Computed values

* Mg4SSeTe2 (Cm): PBEsol+D3(BJ) CBM effective mass 0.21 m_e
* CrTiCN (R3m), -3% biaxial strain in the (0001) plane: optB88-vdW N(E) within ~0.2 eV of E_F 0.703 states/eV per atom, mean magnitude of the group velocity on the Fermi surface 2.171 10⁵ m/s, spin polarisation near the Fermi level 42.30 %
* AuAgZn6 (R-3m): PBE density 9.269 g/cm3, mean nearest-neighbour distance 2.709 Å, lattice parameter a 4.445 Å, unit-cell parameter c 21.89 Å, mean first-shell distance at the Zn site 2.887 Å
* Ge2CO6 (C2), on the lattice of Si2CO6: LDA calculated direct gap E_g,dir 4.513 eV
* Ca3BiTaO7 (I4mm), under 2 GPa pressure: PBE+D3(BJ) lattice parameter a 3.848 Å, unit-cell parameter c 25.08 Å, density 5.562 g/cm3, mean nearest-neighbour distance 2.096 Å, shortest center-to-vertex distance in the Ta coordination polyhedron 1.923 Å, longest Ta bond length in the first coordination shell 2.069 Å
* IrCoAl4 (Cmmm): PBEsol calculated energy band gap 0.00 eV
* TiSiO4 (I-4): rigid-ion Morse (force field) (remark: without LO-TO splitting) maximum zone-center phonon frequency (no LO-TO splitting) 1058 cm^-1
* GeSi5 (Pmma), at 3 GPa: Tersoff (force field) cell volume per atom 19.8 Å^3/atom
* NbTaCSi (R3m): SevenNet-l3i5 (machine-learned potential) G_H 81.21 GPa, polycrystalline Young's modulus (Hill) 211.6 GPa, C11 265.0 GPa, C12 100.3 GPa, C13 153.5 GPa, C33 277.5 GPa
* ordered AlAs0.75Sb0.25 (R3m): PBEsol bulk modulus K 66 GPa
* cubic lead titanate, Pmmm prior to relaxation: B3LYP calculated energy band gap 3.14 eV
* potassium dichloroargentate (KAgCl2) (P-3m1): SCAN direction-averaged hole mass m_h (harmonic mean) 1.581 m_e
* LuPt2Si2 (I4/mmm): PBEsol cell volume per atom 16.5 Å^3/atom [experimental value: volume = 16.67 Å³/atom (diffraction)]
* NbMoS2Se2, sheet: PBE mean nearest-neighbour distance 2.472 Å, geometric thickness (center to center of the outermost atoms) 3.451 Å, lattice parameter a 3.344 Å, length of lattice vector b 5.777 Å, ⟨d_NN⟩ (Nb site, 6-fold coordination) 2.529 Å
* ordered Ta1.5Nb0.5O5 (Pm): HSE06 calculated direct gap E_g,dir 4.189 eV
* HgSbSeS2, 2D form, +0.8% in-plane biaxial strain: HSE06@PBE conduction band minimum below the vacuum level 4.53 eV
* MnP-type platinum silicide, under uniaxial strain of +2% in the [010] direction: WC N(E) within ~0.2 eV of E_F 0.223 states/eV per atom
* ZrSSe (P3m1): optB88-vdW E_f -1.62 eV atom⁻¹
* Cu2AuSn (F-43m): PBEsol N(E) within ~0.2 eV of E_F 0.236 states/eV per atom, mean magnitude of the group velocity on the Fermi surface 11.05 10⁵ m/s
* CsAlSiO4 (P63): r2SCAN cell volume per atom 16.2 Å^3/atom [experimental value: CsAlSiO4 (Pna21): volume = 16.22 Å³/atom (diffraction)]
* Li2HfWO6 (R3), under uniaxial strain of +2.4% in the [0001] direction: PBE calculated energy band gap 3.01 eV
* nickel disilicide (NiSi2) (I4/mcm), biaxial ε_∥ = +1.6%, (001) plane: PBEsol lattice strain perpendicular to the (001) planes -0.884 %
* W3Mo2CrN6 (C2/m), biaxial ε_∥ = +2.4%, (001) plane: PBE net spin moment 0.19 Bohr magnetons per atom
* GePtS2Se2 (P3m1), biaxial ε_∥ = +3%, (0001) plane: optB88-vdW calculated energy band gap 0.00 eV
* ordered Sn0.5Ge0.25Si0.25 (Pmm2), +3% biaxial (001) strain at constant perpendicular cell length: PBEsol calculated energy band gap 0.00 eV
* boron thiophosphate (BPS4) (I222), biaxial ε_∥ = +3.6%, (001) plane: r2SCAN+D3(BJ) (remark: without LO-TO splitting) maximum zone-center phonon frequency (no LO-TO splitting) 708 cm^-1
* TaNbSiGe (Pmm2): PBE cell volume per atom 16.7 Å^3/atom
* wurtzite gallium phosphide, uniaxially strained by -2.4% along [0001], zero transverse strain: BLYP+D3 strain energy 7.339 meV per atom, longitudinal stress in uniaxial tension (+) or compression (−) -4.543 GPa
* NbWTe4 (P-6m2), biaxial ε_∥ = +2%, (0001) plane: r2SCAN calculated energy band gap 0.00 eV
* niobium arsenide (NbAs) (I41md): optB88-vdW lowest ω_opt(Γ) (< 0 if imaginary) 144.0 cm^-1
* nickel (Ni) (Fm-3m): PBE cell volume per atom 10.8 Å^3/atom [experimental value: volume = 10.94 Å³/atom (diffraction)]
* Al2GeSiO7 (Cm), biaxial ε_∥ = +1%, (001) plane: PBE CBM effective mass 0.44 m_e